Crystal; Symmetry; Case; lab value; Method; Result
CoFe; R-3m; -; CoFe (Pm-3m): volume 11.66 Å³/atom (diffraction); MEAM (force field); volume 11.6 Å^3/atom
orthorhombic Pb₄SSe₂Te; Pmm2; -1.5% biaxial strain in the (001) plane; -; rev-vdW-DF2; "strain energy Es 4.833 meV atom⁻¹; mean in-plane stress σ∥ (positive = tensile) -1.741 GPa"
triclinic O₅Ta₂; P1̄; -; O5Ta2 (phase not stated): band gap 4.2 eV (300 K); AM05; calculated Eg 2.08 eV
rhombohedral ordered Sn₁.₅Ge₁.₅N₄; R3; +0.8% biaxial strain in the (0001) plane; -; DFT (PBE); volume 13.7 Å^3/atom